Formula	Symmetry	Case	Functional	Result	experiment
ternary skutterudite Ge3Ir2Se3	-	-	Boltzmann equation in r2SCAN	share of the lattice thermal conductivity that is tunnelling between modes at 300 K by the Boltzmann equation in r2SCAN 2.00 %; ratio of the best direction's lattice thermal conductivity to the worst's at 300 K by the Boltzmann equation in r2SCAN 1.06; lattice thermal conductivity in its worst direction at 300 K by the Boltzmann equation in r2SCAN 9.37 W/(m K); mean width of the phonons, as a share of their frequency, at 300 K by the Boltzmann equation in r2SCAN 0.40 %; mean lattice thermal conductivity at 300 K by the Boltzmann equation in r2SCAN 9.76 W/(m K)	-
Na3TeF	Pm-3m	-	Boltzmann equation in r2SCAN+rVV10	share of the lattice thermal conductivity that is tunnelling between modes at 300 K by the Boltzmann equation in r2SCAN 11.31 %; ratio of the best direction's lattice thermal conductivity to the worst's at 300 K by the Boltzmann equation in r2SCAN 1.00; lattice thermal conductivity in its worst direction at 300 K by the Boltzmann equation in r2SCAN 1.96 W/(m K); mean width of the phonons, as a share of their frequency, at 300 K by the Boltzmann equation in r2SCAN 4.26 %; mean lattice thermal conductivity at 300 K by the Boltzmann equation in r2SCAN 1.96 W/(m K)	-
Mg2ZnGa3	Cmcm	-	DFT (r2SCAN)	magnetic moment 0.0 μB per atom	-
Ag2HgGeTeS3	Cm	gap: own, wavelength: 2000, thickness: 500	r2SCAN with independent particles and r2SCANh's gap, at long wavelengths	long-wave refractive index by independent particles 2.84; long-wave birefringence by independent particles 0.148	-
Mg4Rh7As6(1 1 1)	Im-3m	-	DFT (r2SCAN)	surface energy 1.1 J/m²	-
NdThCo4	R3m	-	DFT (r2SCAN)	volume 16 Å³ per atom	-
ordered In0.125Ga0.875As	F-43m	-	DFT (r2SCAN)	formation energy -0.4 eV per atom	-
AlZr4N3	P6_3/mmc	-	DFT-PBEsol	formation energy -1.6 eV per atom	-
Sc2SiTe	R-3m	-	r2SCAN+rVV10	density 4.45 g/cm³; energy above competing phases 48 meV/atom; cohesive energy 5.02 eV/atom; states at Fermi level 0.15 per eV per atom	-
ordered Mg0.25Zn0.75Te	P-43m	-	DD-r2SCANH with spin-orbit coupling	excess of the least direct gap over the band gap by DD-r2SCANH 0.00 eV	-
Zn2SnSe4	I-42m	-	r2SCAN, for one domain at 0 K	size of the longitudinal piezoelectric coefficient d along c 0.0 pC/N	-
CuBe2GaTe4	I-42m	-	HSE06+D3	volume 24 Å³ per atom	-
LiAl2NbO6(01-15)	R3	-	DFT (r2SCAN)	surface energy 1.2 J/m²	-
L10 MnGa	P4/mmm	-	DFT (r2SCAN)	largest atomic moment 3.45 μB; magnetisation 0.00 T; size of the spin polarisation at Fermi level 0.00 %; lead of parallel spins over the best other order -75 meV per magnetic atom	MnGa (L1_0, P4/mmm): saturation magnetisation = 0.78 T
CeVO4Cl	C2/m	-	r2SCAN+U	shear modulus 25 GPa; Young's modulus 69 GPa	-
Y6Al2N	Fm-3m	-	DFT (r2SCAN)	density 4.50 g/cm³; energy above competing phases 76 meV/atom; cohesive energy 4.70 eV/atom; states at Fermi level 0.84 per eV per atom	-
ordered Sr0.75Ca0.25O	Cmmm	-	r2SCAN+rVV10	magnetic moment 0.0 μB per atom	-
InRuO4	P2/c	-	DFT (r2SCAN)	formation energy -1.4 eV per atom	-
AlAs	-	-	DFT (r2SCAN)	lattice thermal conductivity in its best direction at 300 K by the Boltzmann equation in r2SCAN 102.14 W/(m K)	-
Ni7Zn6Ge2	Fd-3m	-	r2SCAN, with independent particles	film's extinction coefficient k at 248 nm 2.32; film's refractive index n at 248 nm 1.98	-
CaZn2F6(10-11)	P-31m	-	r2SCAN+rVV10	ionization energy 8.1 eV	-
Ti3O3N2	Cmcm	-	DD-r2SCANH	computed band gap 2.8 eV	-
Hf2CuGa3	Cm	-	DFT (r2SCAN)	density 10.65 g/cm³; energy above competing phases -4 meV/atom; cohesive energy 4.68 eV/atom; states at Fermi level 0.33 per eV per atom	-
KGe2V3O9	P6_3/mmc	-	r2SCAN+U	formation energy -2.3 eV per atom	-
Cu2ZnGeSe2S2	Pmn21	-	AMSET without the carriers' screening of phonons (r2SCAN's bands fitted to HSE06's, with spin-orbit coupling)	share of polar phonons in the pure crystal's scattering of electrons at 600 K 93 %; ratio of the best axis's peak power factor with electrons at 600 K by AMSET to the worst axis's at that doping 2.1; peak power factor with electrons at 600 K by AMSET along the best axis 8.9 μW/(cm K²); conductivity with 10¹⁹ electrons per cm³ at 600 K by AMSET 200 S/cm; mobility with 10¹⁹ electrons per cm³ at 600 K by AMSET 125 cm²/(V s)	-
HfZrGe4	Amm2	-	DFT (r2SCAN)	shear modulus 78 GPa; Young's modulus 191 GPa	-
Al2O3	Pbcn	-	r2SCAN+rVV10	volume 8 Å³ per atom	Al2O3 (R-3c): volume = 8.53 Å³/atom (diffraction)
Sr2Pb3O8	P6_3mc	-	DFT (r2SCAN)	magnetic moment 0.0 μB per atom	-
Nb2Ni5	Ibam	-	linear response in LDA	largest Stoner factor 0.56	-
ZrTaSb	Pnma	-	DFT (r2SCAN)	shear modulus 69 GPa; Young's modulus 178 GPa	-
LiAlTe2	I-42d	temperature: 300, mass of: Li, mass: 39.0	Boltzmann equation in r2SCAN, with Li's mass set to 39	mean lattice thermal conductivity at 300 K by the Boltzmann equation in r2SCAN, with one element's mass changed 5.06 W/(m K); lattice thermal conductivity in its best direction at 300 K by the Boltzmann equation in r2SCAN, with one element's mass changed 5.93 W/(m K); lattice thermal conductivity in its worst direction at 300 K by the Boltzmann equation in r2SCAN, with one element's mass changed 4.62 W/(m K); ratio of the best direction's lattice thermal conductivity to the worst's at 300 K by the Boltzmann equation in r2SCAN, with one element's mass changed 1.28; mean lattice thermal conductivity with one isotope of each element at 300 K by the Boltzmann equation in r2SCAN, with one element's mass changed 5.18 W/(m K); mean width of the phonons, as a share of their frequency, at 300 K by the Boltzmann equation in r2SCAN, with one element's mass changed 1.05 %	-
Tb5Ru2Te2	Cmce	-	r2SCAN, harmonic	lowest optical phonon at Γ (negative if imaginary) by r2SCAN 16 cm⁻¹; highest phonon at Γ without the LO shift by r2SCAN 155 cm⁻¹; lowest phonon among the waves that double the cell (negative if imaginary) by r2SCAN -9 cm⁻¹; most imaginary phonon (negative, or 0 if there is none) by r2SCAN -9 cm⁻¹; top of the phonon spectrum by r2SCAN 175 cm⁻¹	-